Simulation summary

Compound	Symmetry	Case	Theory	Remark	Result	measured
Ag2TiHf	P4mm	-	GGA-PBEsol	-	density of electronic states g(E) within roughly 0.2 eV on either side of the Fermi level 0.566 states/eV per atom; average Fermi velocity 4.271 10⁵ m/s; arithmetic mean of the Voigt and Reuss shear moduli 57.22 GPa; Young's modulus (Voigt–Reuss–Hill average) 150.0 GPa; stiffness matrix element C11 174.8 GPa; stiffness matrix element C12 110.9 GPa	-
GaIr2Ti	P4/mmm	-	BEEF-vdW	-	density of electronic states g(E) within roughly 0.2 eV on either side of the Fermi level 0.540 states/eV per atom; average Fermi velocity 5.163 10⁵ m/s	-
VInCaF6	P312	-	HSEsol	-	stiffness matrix element C33 29.07 GPa; stiffness matrix element C44 8.80 GPa; largest on-site spin moment 1.645 Bohr magnetons; ν (Hill average) 0.362; polycrystalline P-wave velocity 3.702 km s⁻¹; polycrystalline transverse sound velocity 1.720 km s⁻¹	-
Sn4Co	Ccce	-	HSE	-	volume per atom 22 Å³ per atom	-
PdNi3Si4	Amm2	+1% biaxial strain in the (100) plane	r²SCAN	-	room-temperature resistivity 14 μΩ-cm	-
InAlN2	P3m1	-1.5% uniaxial strain along [0001]	GGA-PBEsol	-	volume per atom 13 Å³ per atom	-
MgBa3N2O	P4/mmm	-	LDA+U	-	theoretical bandgap 0.0 eV	-
α-Bi2O3	-	+0.8% biaxial strain in the (001) plane	r2SCAN+D4	-	theoretical bandgap 2.8 eV	unstrained Bi2O3 (α, monoclinic, P21/c): band gap 2.85 eV
MoW3S12	P4	-	TM	doubtful: it includes the strain energy of another functional's geometry	mixing energy relative to WS3 and MoS3 in the P4/ncc structure -0.148 meV/atom	-
Rb4ClBr3	Pm-3m	+2.4% uniaxial strain along [110]	r²SCAN	-	volume per atom 41 Å³ per atom	-
SbTaO4	Pnc2	-	GGA-PBEsol	-	volume per atom 13 Å³ per atom	SbTaO4 (Pnna): volume 13.37 Å³/atom (diffraction)
IrBa2O4	I4/mmm	-1% biaxial strain in the (110) plane	r²SCAN	-	lowest zone-center optical phonon frequency (negative if imaginary) 95.50 cm⁻¹	-
monoclinic TaBiBa2O6	-	+2% uniaxial strain along [001], other dimensions held	GGA-PBEsol	-	low-frequency dielectric constant 124	-
In2Ga3N4Sb	Imm2	-	r²SCAN	-	lowest zone-center optical phonon frequency (negative if imaginary) 36.71 cm⁻¹	-
Sn2SiGe4C	Cm	-	PET-MAD-S 1.6 (machine-learned potential)	-	polycrystalline P-wave velocity 4.902 km s⁻¹; polycrystalline transverse sound velocity 2.744 km s⁻¹; ΘD (elastic) 325.7 K	-
PbN3Cl	P2_1/m	-	GGA-PBEsol	-	low-frequency dielectric constant 36	-
Cd4MgSeS4	I-4	-	GW (G0W0@PBEsol)	-	theoretical bandgap 2.2 eV	-
SiTe2	Ibam	-	r2SCAN+rVV10	-	volume per atom 35 Å³ per atom	-
GaPt2Hf	P6_3/mmc	on the lattice of TiPt2Ga	HSEsol	without LO-TO splitting	ω_max(Γ) 262 cm⁻¹	-
BaN6	Fddd	-	HSE	-	theoretical Eg (direct) 5.043 eV	-
SnCd4Se4Te	R3m	on the lattice of SnGe4Se4Te	rVV10	-	theoretical bandgap 0.0 eV	-
AlGa2N3	P3m1	+3% uniaxial strain along [0001]	GGA-PBEsol	-	theoretical bandgap 2.0 eV	AlGa2N3 (alloy, P63mc): band gap 4.09 eV (film, photoluminescence peak)
SrAgI5Br	P1	-	GGA-PBEsol	-	density of electronic states g(E) within roughly 0.4 eV on either side of the Fermi level 0.387 states/eV per atom; arithmetic mean of the Voigt and Reuss shear moduli 4.28 GPa; Young's modulus (Voigt–Reuss–Hill average) 11.17 GPa; ω_max(Γ) of the simulation cell 164.9 cm⁻¹; mixing energy relative to SrAgBr6 and SrAgI6 in the P-1 structure 12.34 meV/atom; ν (Hill average) 0.306	-
SrNiTeO6	P312	+3.6% biaxial strain in the (0001) plane	GGA-PBEsol	-	ΔE vs. the undeformed cell 26.62 meV/atom; ⟨σ∥⟩ (tension positive) 8.748 GPa	-